Calculated properties

* AuCrTe4 [#10]: PBEsol+SOC (remark: not the ground state) calculated band gap 0.0 eV
* Ag9Li [P4/mmm]: r2SCAN (remark: without LO-TO splitting) highest zone-center phonon 334 cm-1
* BiIn2WO8 [#65]: PBEsol density of states within about 0.4 eV of the Fermi level 0.109 states/eV per atom, shear modulus (Hill average) 67.74 GPa, Young's modulus (Hill average) 178.3 GPa, Poisson's ratio (Hill average) 0.316, longitudinal speed of sound in a polycrystal 5.616 km/s, transverse speed of sound in a polycrystal 2.913 km/s
* CdCoS2 [P-4m2]: LDA (remark: not the ground state; doubtful: it relaxed to a cell whose proportions differ from the given one's by over 8%; without LO-TO splitting) highest zone-center phonon 321 cm-1
* dinickel phosphide (Ni2P) [#140], 8 GPa: LDA density of states within about 0.2 eV of the Fermi level 0.649 states/eV per atom
* ordered Mg0.25Zn0.75S0.75Te0.25 [#38]: HSE06 calculated band gap 2.1 eV
* ordered WSe0.25Te1.75 [#8], ε = +1.6% along [001], all other strain components zero: rVV10 (remark: without LO-TO splitting) highest zone-center phonon 244 cm-1
* Ti2CrFe [Fm-3m]: WC magnetic moment 0.4 μB/atom
* AlSc2LaN4 [#160]: rVV10 calculated band gap 0.0 eV
* Nb4Rh4Ga2BiSb [I-4]: LDA calculated band gap 0.3 eV
* InZn2Mg4 [#166]: HSE06 (remark: doubtful: the k-mesh, or the interpolation on it, may be too coarse) density of states within about 0.2 eV of the Fermi level 0.334 states/eV per atom
* TiZrHfS6 [#8]: r2SCAN+D3(BJ) formation energy -1.8 eV/atom
* PtCo3Si8 [#221]: HISS density of states within about 0.4 eV of the Fermi level 0.218 states/eV per atom, highest zone-centre vibration of the computed cell 479.8 cm⁻¹
* CaCAs2 [#166]: PBEsol volume 29 Å³/atom
* AuScBa2O4 [#123]: PBEsol formation energy -2.6 eV/atom
* ordered In0.8Ga0.2As [#82]: LDA (remark: doubtful: it includes the strain energy of another functional's geometry) formation energy -0.2 eV/atom
* MgBaAsH [#156]: DD-RSH-CAM calculated band gap 2.5 eV
* BaBS3 [#1]: r2SCAN static dielectric constant 9
* Co2AlGe2 [P-3m1]: RPA@r2SCAN formation energy -0.2 eV/atom
* CuTaGe [#129]: SevenNet-l3i5 (machine-learned potential) elastic constant C44 43.51 GPa, Poisson's ratio (Hill average) 0.392, longitudinal speed of sound in a polycrystal 4.336 km/s, transverse speed of sound in a polycrystal 1.830 km/s, elastic Debye temperature 250.3 K
* Bi2LaNaO6 [#146]: BLYP volume 17 Å³/atom
* CuBiW2O8 [P1]: WC calculated smallest direct gap 1.287 eV [experiment: smallest direct gap 1.95 eV (powder, optical absorption)]
* AlGa3BAs5 [#160], at the lattice parameters of Ga3AlBP5: HISS calculated smallest direct gap 1.401 eV
* GdTeSe2O [#129]: LDA (VWN) calculated band gap 0.0 eV
* VTi2C3 [#164]: PBEsol lowest optical phonon at the zone centre (negative if imaginary) 196.8 cm⁻¹, resistivity from phonons at 300 K (in the basal plane) 29.85 μΩ cm, resistivity from phonons at 300 K (along c) 23.90 μΩ cm, electron-phonon coupling constant λ 0.465, electrons' mean free path at 300 K 5.210 nm
* Se2S [#5], -0.5% biaxial strain parallel to (010): rVV10 (remark: doubtful: it relaxed to a cell whose proportions differ from the given one's by over 8%; without LO-TO splitting) highest zone-center phonon 288 cm-1
* V2HfTa3C6 [#99]: PBEsol (remark: without LO-TO splitting) highest zone-center phonon 739 cm-1
* MgSbO2F [#11]: rVV10 calculated band gap 3.4 eV
* RuPt3 [Pmmm]: rSCAN (remark: doubtful: it includes the strain energy of another functional's geometry) formation energy 0.0 eV/atom
* NiSc2La [#123]: PBEsol volume 22 Å³/atom
* CuSeO3 [P-1]: LDA (remark: not the ground state) volume 13 Å³/atom [experiment: CuSeO3 (P21/c): volume 13.36 Å³/atom (diffraction)]
* Hg6SeSTe4 [C2]: r2SCAN formation energy -0.2 eV/atom